Calculated properties

At the DFT-PBEsol level, LaYO3 in P-3m1 (on the lattice of LaScO3) shows a calculated E$_{g}$ of 3.81 eV.
According to DFT (LDA), tetradymite-type Sb$_{2}$SeTe$_{2}$ ((0001) biaxial strain, ε = -0.75%) has a min. optical phonon freq. at Γ (imag. as negative) of 54.43 1/cm.
At the MACE-MPA-0 (machine-learned potential) level, Ni3Ag3Sn2 in Pmm2 (+1.6% uniaxial strain along [001]) shows an E(ε) − E(0) of 0.456 meV/atom and a uniaxial stress (+ tensile, − compressive) of 0.554 GPa.
At the DFT-PBE level, orthorhombic HfCrC in Pnma shows an electronic DOS in a window of about ±0.4 eV centered on the Fermi energy of 0.757 states/eV per atom.
At the MACE-MPA-0 (machine-learned potential) level, CuAu-ordered GaAlAs2 in P-4m2 (+1.5% uniaxial strain along [100]) shows an atomic volume of 23.7 A^3/atom.
According to DFT-PBE, cubic zinc selenide (remark: doubtful) has a ⟨ε$_{∞}$⟩ of 7.430 and a long-wavelength index of refraction (isotropic average) of 2.726. As measured, ZnSe (F-43m) has an electronic permittivity of 5.9 and a refractive index of 2.4 (infrared).
At the WC level, monoclinic CoPdNi$_{2}$Si$_{8}$ in Cm (under 3 GPa pressure) shows a calculated E$_{g}$ of 0.00 eV.
According to DFT-PBEsol, rhombohedral ScInAl$_{2}$O$_{6}$ in R3 ((0001) biaxial strain, ε = -2%) has an E(ε) − E(0) of 12.57 meV/atom and an average in-plane stress (σ$_{xx}$ + σ$_{yy}$)/2 (tensile > 0) of -9.995 GPa.
According to HSE06@PBE, a sheet of Bi2Se3 has a VBM depth below vacuum of 6.30 eV.
At the PET-MAD-S 1.6 (machine-learned potential) level, trigonal RuNbN$_{2}$ in P3m1 (under 6 GPa pressure) shows an atomic volume of 12.2 A^3/atom.
At the DFT-PBE level, a nanosheet of PtSe$_{2}$ (platinum diselenide) shows an electron affinity of 4.36 eV.
According to WC, Fe6PtNi in P4/mmm (+2% biaxial strain in the (001) plane) has a net magnetic moment μ of 2.11 Bohr magnetons per atom.
According to PBE+D3(BJ), trigonal Mo$_{2}$V$_{2}$S$_{5}$Se$_{3}$ in P3m1 (+0.8% [1$\bar{1}$00] uniaxial strain) has an electronic DOS in a window of about ±0.4 eV centered on the Fermi energy of 0.272 states/eV per atom, a spin polarisation in the vicinity of the Fermi level of -18.58 %, a highest spin magnetic moment among all atomic sites of 0.778 μB, an E(ε) − E(0) of 0.594 meV/atom and a uniaxial stress (+ tensile, − compressive) of 1.392 GPa.
At the DFT-PBE level, hexagonal gallium nitride (+1.8% [0001]/[11$\bar{2}$0] shear strain) shows a min. optical phonon freq. at Γ (imag. as negative) of 137.5 1/cm, a ⟨ε$_{∞}$⟩ of 5.989 and a long-wavelength index of refraction (isotropic average) of 2.447. Experiment gives unstrained GaN (hexagonal, P63mc) an electronic permittivity of 5.35 (298 K). Experiment gives unstrained GaN (wurtzite, P63mc) a refractive index of 2.29 (at 1240 nm).
According to DFT (LDA), MnCoPdCu in Pmm2 has a net magnetic moment μ of 1.37 Bohr magnetons per atom.
At the DFT-PBEsol level, trigonal Na$_{2}$PO$_{8}$I in P3 shows a calculated E$_{g}$ of 0.00 eV.
According to MACE-MPA-0 (machine-learned potential), orthorhombic PtSi in Pnma has an atomic volume of 15.2 A^3/atom. Measurements on it find a volume of 14.79 Å³/atom (diffraction).
At the DFT-PBEsol level, orthorhombic Cs$_{2}$Pb$_{2}$I$_{3}$Br$_{3}$ in Pmm2 shows a conduction-band effective mass of 0.35 m_0.
At the MACE-MPA-0 (machine-learned potential) level, AlN in Fm-3m shows a VRH shear modulus G of 222.4 GPa, an isotropic Young's modulus in the Voigt–Reuss–Hill (VRH) scheme of 514.1 GPa, a C$_{11}$ of 445.2 GPa, a C$_{12}$ of 150.6 GPa, a C$_{44}$ of 293.2 GPa and a Poisson's ratio (Voigt–Reuss–Hill average) of 0.156. Experiment gives AlN (P63mc) a shear modulus of 137 GPa (ceramic, 298 K, hot-pressed) and a Poisson's ratio of 0.24 (ceramic, substrate material). Experiment gives AlN (phase not stated) a Young's modulus of 310 GPa (ceramic, liquid-phase sintered).
According to DFT-r2SCAN, Zr2CN in Pm has a formation enthalpy of -1.40 eV atom⁻¹.
At the PET-MAD-S 1.6+D3(BJ) (machine-learned potential) level, InGaZnO4 in R3m (+1.6% uniaxial strain along [11-20]) shows an E(ε) − E(0) of 1.409 meV/atom and a uniaxial stress (+ tensile, − compressive) of 2.480 GPa.
At the mBJ level, orthorhombic Na$_{2}$S (sodium sulfide) in Pnma shows a calculated direct band gap of 4.784 eV.
According to DFT-PBEsol, bcc iron (-3.6% [001] uniaxial strain, lateral dimensions fixed) has a net magnetic moment μ of 2.05 Bohr magnetons per atom. In the lab, unstrained Fe (Im-3m) shows a saturation moment per atom of 2.22 μB (magnetization).
At the SevenNet-l3i5 (machine-learned potential) level, tetragonal CaHfO$_{2}$S in P4/mmm (under 3 GPa pressure) shows an atomic volume of 16.7 A^3/atom.